Computed values

[HSE06 hybrid DFT] BeMnS2 (I-42d, #122): mean electron mass = 0.79 m_e
[optB88-vdW] Cs2RbAgF6 (Fm-3m): volume = 20.7 Å³/atom
[r2SCAN+SOC] LiLu2NbO6 (P21/c, #14), +1.6% biaxial strain parallel to (010), zero out-of-plane strain: energy relative to the unstrained cell = 4.016 meV/atom, mean in-plane stress, positive in tension = 3.347 GPa
[HSE06 hybrid DFT] Ge2NZr6 (P-31m, #162), under biaxial strain of -2% in the (11-20) plane: volume = 20.1 Å³/atom
[RPA@r2SCAN] boron monosulfide (P63/mmc, #194): energy of formation = 0.83 eV/atom
[PET-MAD-S 1.6 (machine-learned potential)] AgCdInMgS4 (Cm, #8), shear strain of +5.4% between the [001] and [010] directions: energy relative to the unstrained cell = 3.113 meV/atom, shear stress = 0.793 GPa
[DFT (PBEsol)] YNi (P63/mmc): volume = 20.0 Å³/atom; vs expt.: YNi (Pnma): volume = 20.34 Å³/atom (diffraction)
[DFT (PBEsol)] Al2In3N4Sb (R3m, #160), pressurized to 1.5 GPa: density of states within about 0.2 eV of the Fermi level = 0.194 states/eV per atom
[HSE06 hybrid DFT] BaCsP (P4/nmm, #129): volume = 43.2 Å³/atom
[PET-MAD-S 1.6 (machine-learned potential)] Ag2SbScSe4 (Cmme, #67) (remark: without LO-TO splitting): top optical phonon = 224 cm-1
[optB88-vdW] Ir2P2Sr (I4/mmm, #139), uniaxially strained by -1.5% along [110]: density of states within about 0.2 eV of the Fermi level = 0.398 states/eV per atom
[r2SCAN meta-GGA] silver gallium oxide (Pna21, #33), under biaxial strain of +1% in the (100) plane: volume = 13.7 Å³/atom; vs expt.: unstrained AgGaO2 (Pna21): volume = 13.59 Å³/atom (293 K, diffraction)